DFT results

When face-centered cubic Ag is calculated with PBEsol, the Fermi-surface average of vF is 14.15 10⁵ m/s, the arithmetic mean of the Voigt and Reuss shear moduli is 35.71 GPa, the Hill Young's modulus EH is 97.43 GPa, the c11 is 144.8 GPa, the c12 is 106.8 GPa and the c44 is 54.44 GPa. As measured, it has a shear modulus of 29 GPa (polycrystal, cast block, average over directions, torsion), a Young's modulus of 82.7 GPa (isotropic), a C11 of 124 GPa (single crystal, 300 K), a C12 of 93.7 GPa (single crystal, 298 K) and a C44 of 46.1 GPa (single crystal).

When Hf4SnGeSi2O16 (P-4m2) (-0.75% biaxial strain in the (001) plane) is calculated with PET-OMat-S+D3(BJ) (machine-learned potential), the strain energy Es is 1.454 meV atom⁻¹ and the mean in-plane stress (negative in compression) is -2.742 GPa.

When TiMoN2 (P-6) is calculated with PET-OMat-S (machine-learned potential), the c44 is 142.0 GPa, the Poisson's ratio from the Hill-averaged bulk and shear moduli is 0.293, the polycrystalline longitudinal sound velocity is 8.321 km/s, the isotropic aggregate VS is 4.504 km/s and the Debye temperature derived from elastic moduli is 681.2 K.

We ran MACE-MPA-0 (machine-learned potential) on Pb2RuSnO6 (P4/mmm, #123) and found that its atomic volume is 13.4 Å³/atom.

When W2C (Pbcn, #60) (-0.8% uniaxial strain parallel to [001]) is calculated with PBEsol, the unit-cell parameter a is 4.727 Å, the b is 6.053 Å, the unit cell dimension c is 5.142 Å, the crystal density is 17.14 g/cm³, the average nearest-neighbor distance is 2.089 Å and the d_min(C–first shell) is 2.089 Å. As measured, W2C (Pbcn) has a = 4.719, b = 6.017, c = 5.181 Å (single crystal, single-crystal X-ray diffraction, on the paper's own axes). As measured, unstrained W2C (hexagonal) has a density of 17.2 g/cm³ (theoretical density).

We ran PBEsol on V2PtNiSi2 (R3m, #160) and found that its total magnetic moment per atom is 0.33 μB/atom.

We ran r²SCAN+rVV10 on β-CdH2O2 (+4.5% uniaxial strain parallel to [11-20]) and found that its harmonic average of the effective mass of holes over crystal directions is 1.149 m_e, its strain energy Es is 4.957 meV atom⁻¹ and its σ (uniaxial, tension positive) is 3.827 GPa.

We ran PBE on KAu3S2 (C2/m, #12) and found that its atomic volume is 28.3 Å³/atom.